DFT results

Within GGA-PBEsol, CoFe (P4/mmm) (on the lattice of CoPt) is found to have a density of states within about 0.2 eV of the Fermi energy of 1.272 states/eV per atom, a Fermi-surface average of vF of 2.922 10⁵ m/s, a spin polarization near the Fermi level of -74.31 %, a maximum local spin moment of 2.753 μB, a Drude plasma energy ħω_p averaged over directions of 6.220 eV and an ab-plane unscreened plasma frequency of 6.281 eV. Experiment gives unstrained CoFe (Pm-3m) an ordered moment of 2.9 μB (for Fe).
TaWC2 (Pmm2) was studied in r²SCAN, where its density of states within about 0.2 eV of the Fermi energy equals 0.607 states/eV per atom and its Fermi-surface average of vF equals 3.724 10⁵ m/s.
Cd1 Se1 (Fm-3m) (uniaxially strained by +2.4% along [111]) was studied in SCAN (remark: doubtful), where its density of states within about 0.2 eV of the Fermi energy equals 0.089 states/eV per atom.
Within GGA-PBE, O6 Pt1 Sn1 Y2 (R-3) (with the lattice vectors of La₂PtSnO₆) is found to have a density of states within about 0.2 eV of the Fermi energy of 0.704 states/eV per atom.
Within rSCAN, Pd4 Se1 (P-42₁c) (uniaxially strained by +0.5% along [001]) is found to have a density of states within about 0.2 eV of the Fermi energy of 0.463 states/eV per atom.
N2 V1 Zr1 (R-3m) was studied in r²SCAN, where its density of states within about 0.2 eV of the Fermi energy equals 0.488 states/eV per atom and its Fermi-surface average of vF equals 4.259 10⁵ m/s.
Ga1 Mn3 (Pm-3n) (uniaxially strained by +1% along [111]) was studied in r²SCAN, where its density of states within about 0.2 eV of the Fermi energy equals 0.415 states/eV per atom, its spin polarization near the Fermi level equals -11.15 % and its maximum local spin moment equals 3.774 μB. In the lab, unstrained Ga1 Mn3 (I4/mmm) shows an ordered moment of 3 μB (powder, for Mn, neutron diffraction).
Within GGA-PBE, Co2 Ta1 (Fd-3m) (with the lattice vectors of TaRu₂) is found to have a density of states within about 0.2 eV of the Fermi energy of 1.980 states/eV per atom, a spin polarization near the Fermi level of -15.40 % and a maximum local spin moment of 1.264 μB.
Hg1 Te1 (I-4m2) was studied in PW91, where its density of states within about 0.2 eV of the Fermi energy equals 0.391 states/eV per atom and its Fermi-surface average of vF equals 11.09 10⁵ m/s.
Within GGA-PBEsol, rock-salt AlAs (Fm-3m) (under biaxial strain of -3% in the (001) plane) is found to have a density of states within about 0.2 eV of the Fermi energy of 0.356 states/eV per atom, a Fermi-surface average of vF of 7.489 10⁵ m/s and an avg. in-plane stress (+ = tension) of -7.205 GPa.
Mg3ZnN (Pm-3m) was studied in SCAN, where its density of states within about 0.2 eV of the Fermi energy equals 0.319 states/eV per atom.
Within PW91, nickeline (NiAs) (P63/mmc) (+2% biaxial strain in the (10-10) plane) is found to have a density of states within about 0.2 eV of the Fermi energy of 0.550 states/eV per atom and a Fermi-surface average of vF of 5.551 10⁵ m/s.